## AuPtLa in C2/m, monoclinic
GGA-PBE results
magnetic moment: 0.0 μB/atom

## Ca3AuN in Pm-3m
r²SCAN results
density: 4.96 g/cm³
energy above competing phases: 32 meV/atom
cohesive energy: 3.74 eV/atom
states at Fermi level: 0.49 per eV per atom

## vacancy-ordered double perovskite rubidium hexabromoplatinate(IV) in Fm-3m, cubic
r²SCAN results
formation energy: -1.2 eV/atom

## Gd2CCl2 in P-3m1, trigonal
GGA-PBE results
formation energy: -1.5 eV/atom

## sodium lanthanum oxide in I4_1/amd, tetragonal
r2SCAN+rVV10 results
theoretical least direct gap: 3.76 eV

## Ho5O5Br3Cl2 in P4/nmm, tetragonal
r2SCAN+rVV10 results
remark: 4f levels left out
theoretical band gap: 4.9 eV

## NiSiS in P2_13, cubic
GGA-PBE results
shear modulus: 84 GPa
Young's modulus: 206 GPa

## Sn6Ni6K in R-3m, rhombohedral
r2SCAN+rVV10 results
magnetic moment: 0.0 μB/atom

## Si3O4Br2Cl2 in P1, no spin
r²SCAN results
volume: 27 Å³/atom

## Na2RuP in P4/nmm
r²SCAN results
density: 3.32 g/cm³
cohesive energy: 3.44 eV/atom
states at Fermi level: 0.315 per eV per atom

## LaBS3 in P2_1, monoclinic
r2SCANh results
theoretical band gap: 3.0 eV
experiment: LaBS3 (Pna21): band gap = 3.18 eV

## TiCsF4 in P4/mmm, tetragonal
GGA-PBE results
density: 3.88 g/cm³
energy above competing phases: 6 meV/atom
cohesive energy: 4.97 eV/atom
states at Fermi level: 0.76 per eV per atom

## MgLi8Ge in P-4m2, tetragonal
GGA-PBE results
magnetic moment: 0.0 μB/atom

## InTlCs2F6 in Fm-3m, cubic
r2SCAN+rVV10 results
volume: 21 Å³/atom

## TmMg5Tl3 in Amm2
the Hubbard-I limit (on PBEsol, with multiplets scaled to measurement) results
f ion's valence in the Hubbard-I limit: 3
energy to bring an electron from the filled bands into the f shell, in the Hubbard-I limit: 1.0 eV

## BiY2O4Cl in P4mm, tetragonal
HSE06+D3 results
formation energy: -2.9 eV/atom